Computed values

hexagonal indium aluminum sulfide InAlS<sub>3</sub> [P6<sub>3</sub>/mmc], at 6 GPa | DFT-PBE | volume 20 Å³ per atom
Ba2TiSnO6 [P4/mmm] | PW91 | volume 14 Å³ per atom
trigonal intermetallic WTa<sub>2</sub> [P-3m1] | DFT (LDA) | volume 16 Å³ per atom
hexagonal intermetallic LaNiAl [P-62m] | DFT-PBE | volume 20 Å³ per atom
rhombohedral ZnYPO [R-3m] | PET-OMAD-S (machine-learned potential) | volume 16 Å³ per atom
orthorhombic Fe<sub>4</sub>Mn<sub>4</sub>CO [Pmmm] | DFT-PBEsol | volume 11 Å³ per atom
wurtzite AlSb [P63mc] | DFT (LDA) | volume 28 Å³ per atom; vs experiment: AlSb (F-43m): volume = 28.86 Å³/atom (diffraction)
trigonal ordered InAs<sub>0.5</sub>Sb<sub>0.5</sub> [P3m1] | DFT-PBEsol | volume 31 Å³ per atom
tetragonal ordered Sc<sub>0.5</sub>In<sub>0.5</sub>N [P4/mmm] | PET-OMat-S (machine-learned potential) | volume 12 Å³ per atom
tetragonal cesium rubidium strontium iodide CsRbSr<sub>2</sub>I<sub>6</sub> [P4/mmm], at 2 GPa | SevenNet-l3i5 (machine-learned potential) | volume 48 Å³ per atom
trigonal ordered Na<sub>0.5</sub>Li<sub>0.5</sub>S [P3m1], P3m1 order with 50% unlike pairs | DFT-PBE | volume 20 Å³ per atom
karrooite (magnesium dititanate), +1% biaxial strain in the (001) plane | PET-MAD-S 1.6+D3(BJ) (machine-learned potential) | volume 11 Å³ per atom; vs experiment: unstrained MgTi2O5 (Cmcm): volume = 11.37 Å³/atom (diffraction)